Simulation summary

Ti3In2TeO12 in P1, No. 1 was studied in DFT-r2SCAN, where its cell volume per atom equals 11.3 Å3/atom. Within DFT-PBE, the titanium nickel ruthenium antimonide Ti2NiRuSb2 in I-42d, No. 122 is found to have a cell volume per atom of 18.4 Å3/atom. Within DFT-PBE, ZrH3 in Fm-3m is found to have a cell volume per atom of 7.1 Å3/atom. the potassium thallium indium fluoride KTl2InF6 in P2_1/c, No. 14 was studied in DFT-r2SCAN, where its cell volume per atom equals 18.7 Å3/atom. Within DFT-PBE, TmTe3 in Cmcm is found to have a cell volume per atom of 31.3 Å3/atom. Measurements on TmTe3 (Cmcm) find a volume of 28.79 Å³/atom (300 K, diffraction). the sodium silver oxide NaAg6O8 in Fm-3m, No. 225 was studied in DFT-r2SCAN, where its cell volume per atom equals 15.7 Å3/atom. Hg2TeI in C2/c was studied in r²SCAN+rVV10, where its cell volume per atom equals 34.8 Å3/atom. Within DFT-PBE, the holmium vanadium boride HoV2B6 in P6/mmm, No. 191 is found to have a cell volume per atom of 9.0 Å3/atom. RbGeCl3 in P21/m was studied in HSEsol, where its cell volume per atom equals 30.4 Å3/atom. Measurements on RbGeCl3 (P21/m) find a volume of 30.86 Å³/atom (diffraction). Within DFT-r2SCAN, RbOCN in R3m, No. 160 is found to have a cell volume per atom of 23.0 Å3/atom. Within r²SCAN+rVV10, CsPS3 in C222_1, No. 20 is found to have a cell volume per atom of 28.5 Å3/atom. Within r²SCAN+U, the lanthanum manganese oxide La2Mn6O9 in R-3, No. 148 is found to have a cell volume per atom of 13.2 Å3/atom. Mn3Fe2CoAs3 in Amm2 was studied in DFT-PBE, where its cell volume per atom equals 13.0 Å3/atom. Within r²SCAN+U+rVV10, Rb2NaCrF5 in I4/mmm is found to have a cell volume per atom of 16.2 Å3/atom. Within DFT-PBE, the cerium beryllium silicide CeBeSi in P6_3/mmc, No. 194 is found to have a cell volume per atom of 18.4 Å3/atom. the manganese palladium germanide Mn2Pd5Ge in P4/mmm, No. 123 was studied in DFT-PBE, where its cell volume per atom equals 15.0 Å3/atom. intermetallic Ca2Pd6Al11 in R-3m, No. 166 was studied in DFT-r2SCAN, where its cell volume per atom equals 16.8 Å3/atom. Within DFT-r2SCAN, the thallium manganese platinum sulfide Tl2MnPt3S6 in P-3m1, No. 164 is found to have a cell volume per atom of 21.9 Å3/atom. Within DFT-r2SCAN, the tungsten phosphide W3P2 in P-4m2, No. 115 is found to have a cell volume per atom of 14.8 Å3/atom. intermetallic LiAu3Sn4 in P6_3mc, No. 186 was studied in DFT-PBE, where its cell volume per atom equals 23.8 Å3/atom. In experiments on it, the volume is 22.36 Å³/atom (diffraction). Within DFT-r2SCAN, the silver indium iodide AgInI4 in I-4, No. 82 is found to have a cell volume per atom of 43.3 Å3/atom. Na7O2Cl3 in I4/mmm, No. 139 was studied in DFT-r2SCAN, where its cell volume per atom equals 18.8 Å3/atom. the scandium tungsten carbide ScWC in P4/nmm, No. 129 was studied in DFT-PBE, where its cell volume per atom equals 13.9 Å3/atom. intermetallic FeIr in P4/mmm, No. 123 (nonmagnetic calculation) was studied in DFT-r2SCAN, where its cell volume per atom equals 12.2 Å3/atom. intermetallic Zr2CoAl3 in R-3m, No. 166 was studied in DFT-PBE, where its cell volume per atom equals 16.6 Å3/atom. CuThAsO in P4/nmm, No. 129 was studied in r²SCAN+rVV10, where its cell volume per atom equals 16.4 Å3/atom. the tantalum cobalt germanide Ta5CoGe2 in I4/mcm, No. 140 was studied in DFT-PBE, where its cell volume per atom equals 16.3 Å3/atom. LaNi2Si5 in P4mm was studied in DFT-r2SCAN, where its cell volume per atom equals 15.4 Å3/atom. the cerium actinium oxide CeAc3O6 in P3m1, No. 156 was studied in DFT-r2SCAN, where its cell volume per atom equals 17.7 Å3/atom. MgCaBaTe2Se in Cmcm, No. 63 was studied in DFT-r2SCAN, where its cell volume per atom equals 32.1 Å3/atom. KMnF5 in P4/m was studied in r²SCAN+U, where its cell volume per atom equals 15.2 Å3/atom. Within DFT-r2SCAN, Cs2Ag2F11 in Cm is found to have a cell volume per atom of 19.6 Å3/atom.